DFT results

With PBE0@PBE, we obtain for WMo3S5Se3 (Pm) a calculated smallest direct gap of 2.329 eV.
Calculations on LaAlO<sub>3</sub> (No. 156) with DFT (PBE) yield a calculated band gap of 2.06 eV. Measurements on LaAlO3 (rhombohedral perovskite, R-3c) find a band gap of 5.5 eV (single crystal, 300 K, VUV optical absorption).
Calculations on SbAlPAs (Pmn21) with DFT (PBEsol) yield a density of 4.311 g/cm³, a mean distance to the nearest neighbour of 2.484 Å, a lattice constant a of 3.991 Å, a lattice constant b of 8.231 Å, a lattice constant c of 5.972 Å and a mean distance from the Sb site to its 4 nearest neighbours of 2.763 Å.
With HSE06@PBE, we obtain for Y2O2Se (P-3m1) (+1% uniaxial strain along [0001]) a calculated smallest direct gap of 3.278 eV.